Formula; Symmetry; Theory; Result; experimental value
lithium metavanadate; P21/m; r²SCAN+rVV10; "density 3.33 g/cm^3; atomization energy per atom 5.56 eV per atom"; LiVO3 (C2/c): density = 3.005 g/cm³ (single crystal, Archimedes)
UBiTe; I4/mmm; PBEsol; Hubbard-I f-to-conduction-band excitation energy 1.1 eV; -
V3NaSe4; C2/m; r2SCAN; cell volume per atom 19.3 Å3/atom; -
Ni2TbSb2; I4/mmm; r2SCAN; "density 8.89 g/cm^3; decomposition energy (negative if stable) 148 meV per atom; total density of states (TDOS) at EF 0.34 per eV per atom"; -
tetragonal V2O5P; -; a test of r²SCAN's magnetic order (no splitting calculated); mean AM spin splitting at the HSE06 level 0.000 eV; -
TaLi2NaO4; Pmn21; HSE06; calculated band gap Eg 6.34 eV; -
BiAuSr; P63mc; r2SCAN; "G 23 GPa; Young's modulus (Y) 59 GPa"; -
KB2PO6; P21; r2SCAN; E_f -2.47 eV per atom; -
β-GaO(OH); Pmn21; HSE06; calculated band gap Eg 5.20 eV; GaO(OH) (α, orthorhombic, Pnma): optical gap = 5.27 eV (direct allowed, sol-gel film on quartz annealed at 300 C, UV-VIS absorption)
manganese phosphorus trisulfide; C2/m; a test of r²SCAN+rVV10's magnetic order (no splitting calculated); mean AM spin splitting at the HSE06 level 0.000 eV; -
CoFeO5As; C2/c; HSE06; cell volume per atom 11.8 Å3/atom; -
TiNa4S4; I-42m; r²SCANh; "calculated direct gap Eg^dir 3.55 eV; density 1.81 g/cm^3; decomposition energy (negative if stable) 61 meV per atom"; -
CoMnP2; Pmn21; PBE; E_f -0.64 eV per atom; -
Al4Pt4Ho3; Immm; PBE; E_f -1.13 eV per atom; -
europium diselenide; I4/mcm; r2SCAN; calculated band gap Eg 0.00 eV; -
uranium nitride chloride; P4/nmm; PBE; cell volume per atom 20.7 Å3/atom; volume = 17.97 Å³/atom (diffraction)
caesium cadmium bromide; Pnma; a learned potential, harmonic, on a structure that the potential relaxed and DFT didn't; "frequency of the softest zone-centre optic mode with a machine-learning interatomic potential (negative when imaginary) 23 cm-1; highest Γ-point phonon frequency without LO-TO splitting (machine-learning potential) 184 cm-1; lowest phonon frequency at cell-doubling wavevectors from a machine-learning potential (negative if imaginary) 14 cm-1; wavenumber of the largest imaginary mode from a machine-learned force field (written as negative, 0 if absent) 0 cm-1; phonon ω_max (MLIP) 189 cm-1; average phonon frequency from a machine-learning interatomic potential 89 cm-1"; -
K2WMoO6; C2/m; r²SCAN+U; calculated direct gap Eg^dir 0.74 eV; -
Zn3AsI3; Pm; r²SCAN+rVV10; "density 5.09 g/cm^3; decomposition energy (negative if stable) -12 meV per atom; atomization energy per atom 2.30 eV per atom"; -
ZnPN; Cc; HSEsol; cell volume per atom 12.8 Å3/atom; -
TlRbBr2; Amm2; r²SCAN+rVV10; compression modulus 19 GPa; -
BaFe2P4; I4/mmm; r2SCAN; E_f -0.57 eV per atom; -
ordered Hf0.5Ti0.5O; P-6; HSE06; calculated band gap Eg 0.00 eV; -
Sc2Mn2O7; Fd-3m; r²SCAN+U; "density 4.70 g/cm^3; decomposition energy (negative if stable) -35 meV per atom"; -